Computed values

At the LAK level, tetragonal Ga1 Rh2 Ta1 (I4/mmm) shows a cell volume per atom of 15.3 Å3/atom. At the PET-OMat-S (machine-learned potential) level, cubic Gd1 In1 Pd2 (Fm-3m) ((001) in-plane biaxial strain of +2%) shows a cell volume per atom of 20.3 Å3/atom. Experiment gives unstrained Gd1 In1 Pd2 (Fm-3m) a volume of 19.27 Å³/atom (diffraction). At the GGA-PBEsol level, rhombohedral Ni2 Pt1 Si4 (R-3m) (under an applied pressure of 6 GPa) shows a cell volume per atom of 13.1 Å3/atom. At the HSEsol level, RaMgPH (P3m1) shows a cell volume per atom of 21.9 Å3/atom. According to HSE, cubic Au3 Cu1 Sb4 Sn4 (P-43m) has a cell volume per atom of 25.4 Å3/atom. According to HSE, cubic H6 Na1 Os1 Y1 (F-43m) (under an applied pressure of 8 GPa) has a cell volume per atom of 8.8 Å3/atom. At the GGA-PBEsol level, MnIn (P6/mmm) (+1% uniaxial strain along [11-20]) shows a cell volume per atom of 18.9 Å3/atom. At the GGA-PBEsol level, orthorhombic H1 Rb1 S1 (Cmcm) (under an applied pressure of 6 GPa) shows a cell volume per atom of 18.6 Å3/atom. At the PET-OMat-S (machine-learned potential) level, wurtzite BeSe ((11-20) in-plane biaxial strain of +3%) shows a cell volume per atom of 18.2 Å3/atom. At the GGA-PBEsol level, tetragonal Ge1 Lu4 S4 Si3 (I-42m) shows a cell volume per atom of 18.4 Å3/atom. At the optB88-vdW level, L10 CoPd shows a cell volume per atom of 13.2 Å3/atom. According to AM05, tetragonal Ca1 Ge2 Pt1 Si1 (I4mm) has a cell volume per atom of 18.9 Å3/atom. According to GGA-PBEsol, NiAs-type TiS ((10-10) in-plane biaxial strain of -1.6%) has a cell volume per atom of 14.0 Å3/atom. Measurements on unstrained TiS (P63/mmc) find a volume of 15.18 Å³/atom (diffraction). At the HSE level, TiP-type ZrAs (P63/mmc) shows a cell volume per atom of 20.2 Å3/atom. Experiment gives it a volume of 20.16 Å³/atom (diffraction). At the HSE level, orthorhombic Al1 Ir3 Mn3 Ta3 Tl2 (Imm2) shows a cell volume per atom of 15.2 Å3/atom. According to AM05, tetragonal Cd1 Mg2 O4 Zn1 (I-42m) ((001) in-plane biaxial strain of +2.4%) has a cell volume per atom of 13.1 Å3/atom. At the GGA-PBEsol level, monoclinic Au2 Cu1 Fr1 Te2 (C2/m) shows a cell volume per atom of 33.5 Å3/atom. At the optB86b-vdW level, orthorhombic B1 Ti1 W1 (Cmcm) shows a cell volume per atom of 12.2 Å3/atom. At the SevenNet-0 (machine-learned potential) level, orthorhombic Cs1 Li2 Sb1 (Pmmn) shows a cell volume per atom of 30.9 Å3/atom. At the GFN1-xTB (tight binding) level, AlB4N5 (I-4) (+4.5% biaxial strain in the (001) plane) shows a cell volume per atom of 7.3 Å3/atom. At the revTPSS level, antiperovskite Mn3PtN (Pm-3m) (remark: not the ground state) shows a cell volume per atom of 11.9 Å3/atom. In experiments on it, the volume is 12.53 Å³/atom (diffraction). At the DFT-LDA level, tetragonal Co1 Fe1 S2 (P-4m2) shows a cell volume per atom of 14.8 Å3/atom. According to HISS, Pd2InF8 (C2/m) (-0.5% uniaxial strain along [010]) has a cell volume per atom of 14.0 Å3/atom. According to MACE-MPA-0 (machine-learned potential), rhombohedral Pb2 S3 Se1 Sn2 (R-3m) (uniaxial strain ε = -3% along [0001]) has a cell volume per atom of 26.6 Å3/atom. According to vdW-DF-cx, tetragonal Au2 Mg1 Ta1 (I4/mmm) has a cell volume per atom of 17.4 Å3/atom. At the GGA-PBEsol level, trigonal Cu1 La1 Mg1 P2 (P3m1) shows a cell volume per atom of 20.0 Å3/atom. According to AM05, trigonal Zn1 Zr1 (P-3m1) has a cell volume per atom of 18.9 Å3/atom. Measurements on Zn1 Zr1 (Pm-3m) find a volume of 18.56 Å³/atom (diffraction). At the r²SCAN level, tetragonal Al4 Ga1 N2 P3 (I-4m2) ((001) in-plane biaxial strain of -2.4%) shows a cell volume per atom of 15.4 Å3/atom. According to PET-OMAD-S (machine-learned potential), orthorhombic Ag4 Al1 (Immm) (under an applied pressure of 5 GPa) has a cell volume per atom of 15.7 Å3/atom. At the GGA-PBEsol level, AuAg2 (C2/m) shows a cell volume per atom of 16.7 Å3/atom. According to BLYP+D3, trigonal Cd3 Ga3 I3 Se1 Te2 (P31m) has a cell volume per atom of 33.8 Å3/atom. At the GGA-PBEsol level, monoclinic B3 Ca5 F1 O9 (Cm) (uniaxial strain ε = +1.5% along [010]) shows a cell volume per atom of 12.5 Å3/atom. As measured, unstrained B3 Ca5 F1 O9 (Cm) has a volume of 12.59 Å³/atom (diffraction).